Simulation summary

Calculations on LiTlSn2As4 (space group I-4, no. 82) (pressure: 3 GPa) with DFT (PBE) yield an atomic volume of 26.8 Å³/atom.
When unstrained Co (P63/mmc) is measured, the volume is 11.08 Å³/atom (diffraction). Calculations on hcp Co (space group P63/mmc) (+2.4% biaxial strain in the (0001) plane) with DFT (PBEsol) yield an atomic volume of 10.7 Å³/atom.
With r2SCAN+rVV10, we obtain for NbPtSe4 (space group P2/m, no. 10) an atomic volume of 22.6 Å³/atom.
With r2SCAN meta-GGA, we obtain for KSrNbSbO6 (space group F-43m, no. 216) an atomic volume of 13.7 Å³/atom.
Calculations on Ru2Co2NiSi10 (space group R3m, no. 160) with r2SCAN meta-GGA yield an atomic volume of 13.5 Å³/atom.
With optB88-vdW, we obtain for hafnium indium carbide MAX phase an atomic volume of 17.6 Å³/atom.
With DFT (PBEsol), we obtain for Ga3SbN4 (space group P-43m, no. 215) an atomic volume of 13.0 Å³/atom.
Calculations on B2 lithium auride with RPBE yield an atomic volume of 16.1 Å³/atom.
With DFT-LDA, we obtain for Mo2CB (space group R-3m, no. 166) an atomic volume of 10.5 Å³/atom.
With PET-OMat-S (machine-learned potential), we obtain for Fe9CoPd2 (space group P4/mmm, no. 123) (biaxial ε∥ = -0.75%, (001) plane) an atomic volume of 12.5 Å³/atom.
Calculations on Ca2ZrSnO6 (space group P4/mmm, no. 123) with revPBE yield an atomic volume of 14.2 Å³/atom.
With DFT (PBE), we obtain for SrLaZnTaO6 (space group F-43m, no. 216) an atomic volume of 13.2 Å³/atom.